compound  symmetry  case  theory  result  lab value
W2Mo  Cmmm  -  MACE-MPA-0 (machine-learned potential)  frequency of the lowest Γ-point optical mode (negative values denote imaginary frequencies) 121.1 cm⁻¹  -
SnZnCu₂Se₃Te  Cm, No. 8  +2.4% biaxial strain in (001), no Poisson relaxation  DFT (r2SCAN)  frequency of the lowest Γ-point optical mode (negative values denote imaginary frequencies) 59.97 cm⁻¹  -
PbGaIO₆  P312, No. 149  -  BLYP  frequency of the lowest Γ-point optical mode (negative values denote imaginary frequencies) 72.84 cm⁻¹; mean electronic dielectric constant ε∞ 4.644; mean long-wavelength refractive index 2.155  -
Rb₄Br₂IClF₄  Amm2, No. 38  lattice parameters set to Cs₄Br₂IClF₄ values  DFT-PBEsol  frequency of the lowest Γ-point optical mode (negative values denote imaginary frequencies) -47.87 cm⁻¹; mean electronic dielectric constant ε∞ 2.605; mean long-wavelength refractive index 1.614  -
cesium nitrate (CsNO₃)  R3m, No. 160  -  SevenNet-0 (machine-learned potential)  frequency of the lowest Γ-point optical mode (negative values denote imaginary frequencies) 77.29 cm⁻¹  -
Mg6SeTe5  R3  +2% biaxial strain in the (10-10) plane  DFT (r2SCAN)  frequency of the lowest Γ-point optical mode (negative values denote imaginary frequencies) 44.20 cm⁻¹  -
NaO₂Cl  C2/c, No. 15  -  DFT (r2SCAN)  frequency of the lowest Γ-point optical mode (negative values denote imaginary frequencies) 78.87 cm⁻¹; mean electronic dielectric constant ε∞ 2.547; mean long-wavelength refractive index 1.596  -
reidite (ZrSiO4)  I41/a  -  rigid-ion Morse (force field)  frequency of the lowest Γ-point optical mode (negative values denote imaginary frequencies) 228.4 cm⁻¹  -
AsCl₂Br  P1, No. 1  -  r2SCAN+D3(BJ)  frequency of the lowest Γ-point optical mode (negative values denote imaginary frequencies) 48.37 cm⁻¹  -
Hg₄MgSe₄Te  I4̄m2, No. 119  +3.6% biaxial strain parallel to (001)  DFT (r2SCAN)  frequency of the lowest Γ-point optical mode (negative values denote imaginary frequencies) 15.00 cm⁻¹  -
PtRh₇  Fm3̄m, No. 225  -  DFT-PBEsol  frequency of the lowest Γ-point optical mode (negative values denote imaginary frequencies) 125.0 cm⁻¹; EPC constant λ 0.380; electron mean free path at 300 K 6.915 nm  -
Cd₄SSeTe₂  P4̄2m, No. 111  -  Stillinger-Weber (force field)  frequency of the lowest Γ-point optical mode (negative values denote imaginary frequencies) 78.52 cm⁻¹  -
Ta₃NaLi₂O₉  P3̄m1, No. 164  -  DFT-PBEsol  frequency of the lowest Γ-point optical mode (negative values denote imaginary frequencies) -118.2 cm⁻¹; mean electronic dielectric constant ε∞ 5.106; mean long-wavelength refractive index 2.260; ne − no -0.011  -
AuBa₂As  Fm3̄m, No. 225  -  DFT (r2SCAN)  frequency of the lowest Γ-point optical mode (negative values denote imaginary frequencies) 56.88 cm⁻¹  -
AlGa₂Te₃  C2/m, No. 12  +2.4% uniaxial strain parallel to [010]  rVV10  frequency of the lowest Γ-point optical mode (negative values denote imaginary frequencies) 39.80 cm⁻¹  -
double perovskite Ba₂LiO₆I  -  -  DFT-PBEsol  frequency of the lowest Γ-point optical mode (negative values denote imaginary frequencies) 115.1 cm⁻¹  -
Ga₅In₂P₇  I4̄m2, No. 119  -  DFT (r2SCAN)  frequency of the lowest Γ-point optical mode (negative values denote imaginary frequencies) 53.21 cm⁻¹; lattice thermal conductivity at 300 K, averaged over x, y and z 40.83 W/m-K; κph(300 K) perpendicular to the c axis 49.45 W/m-K; κl,avg (300 K, no isotope scattering) 42.58 W/m-K  -
BiRb₂SbO₄  C2, No. 5  +1.5% uniaxial strain parallel to [100]  DFT-PBEsol  frequency of the lowest Γ-point optical mode (negative values denote imaginary frequencies) 53.50 cm⁻¹; mean electronic dielectric constant ε∞ 3.915; mean long-wavelength refractive index 1.979  -
NaGeO₆I  P312, No. 149  -3% biaxial strain parallel to (0001)  PET-OMat-S (machine-learned potential)  frequency of the lowest Γ-point optical mode (negative values denote imaginary frequencies) 148.2 cm⁻¹  -
barium aluminum niobate (Ba₂AlNbO₆)  Fm3̄m, No. 225  -  SOGGA  frequency of the lowest Γ-point optical mode (negative values denote imaginary frequencies) 134.5 cm⁻¹; mean electronic dielectric constant ε∞ 4.989; mean long-wavelength refractive index 2.234; ne − no 0.000  -
AlGa₃N₂As₂  Cm, No. 8  -  DFT (r2SCAN)  frequency of the lowest Γ-point optical mode (negative values denote imaginary frequencies) 62.60 cm⁻¹  -
AlGa₂P₂Sb  I4̄m2, No. 119  -  PET-OMat-S (machine-learned potential)  frequency of the lowest Γ-point optical mode (negative values denote imaginary frequencies) 65.93 cm⁻¹; lattice thermal conductivity at 300 K, averaged over x, y and z 16.54 W/m-K; κph(300 K) perpendicular to the c axis 19.24 W/m-K; κl,avg (300 K, no isotope scattering) 16.79 W/m-K  -
zinc aluminate spinel  Fd3̄m, No. 227  -  r2SCAN+D3(BJ)  frequency of the lowest Γ-point optical mode (negative values denote imaginary frequencies) 195.1 cm⁻¹; mean electronic dielectric constant ε∞ 3.215; mean long-wavelength refractive index 1.793; ne − no 0.000  refractive index = 1.805 (at 589 nm)
AuNa₃Se₂  R3̄c, No. 167  -  DFT (r2SCAN)  frequency of the lowest Γ-point optical mode (negative values denote imaginary frequencies) 50.60 cm⁻¹; mean electronic dielectric constant ε∞ 4.420; mean long-wavelength refractive index 2.102; ne − no 0.487  -
D022 Pt₃V  I4/mmm, No. 139  +0.75% uniaxial strain parallel to [110]  DFT (r2SCAN)  frequency of the lowest Γ-point optical mode (negative values denote imaginary frequencies) 110.5 cm⁻¹  -
Cu6InSn  Fm-3m  -  PET-OMat-S (machine-learned potential)  frequency of the lowest Γ-point optical mode (negative values denote imaginary frequencies) 71.15 cm⁻¹  -
InNaLi₂Cl₆  R3, No. 146  -1.6% biaxial strain parallel to (101̄0)  PET-OMat-S (machine-learned potential)  frequency of the lowest Γ-point optical mode (negative values denote imaginary frequencies) 77.71 cm⁻¹  -
In₄SbPBi₂  I4̄, No. 82  +3% biaxial strain parallel to (001)  BLYP  frequency of the lowest Γ-point optical mode (negative values denote imaginary frequencies) 34.30 cm⁻¹  -
GaRh₆Mo  P4/mmm, No. 123  -  PET-OMAD-S (machine-learned potential)  frequency of the lowest Γ-point optical mode (negative values denote imaginary frequencies) 116.2 cm⁻¹  -
NiScLiSi  F4̄3m, No. 216  -1.2% biaxial strain parallel to (001)  DFT-PBEsol  frequency of the lowest Γ-point optical mode (negative values denote imaginary frequencies) 221.9 cm⁻¹  -
Cu₂SrO₂  I4₁/amd, No. 141  +2% uniaxial strain parallel to [001]  r2SCAN+D4  frequency of the lowest Γ-point optical mode (negative values denote imaginary frequencies) 56.00 cm⁻¹; mean electronic dielectric constant ε∞ 5.572; mean long-wavelength refractive index 2.361; ne − no -0.094  -
Sn₃Ba₄O₁₀  I4/mmm, No. 139  -  rigid-ion Morse (force field)  frequency of the lowest Γ-point optical mode (negative values denote imaginary frequencies) 51.31 cm⁻¹  -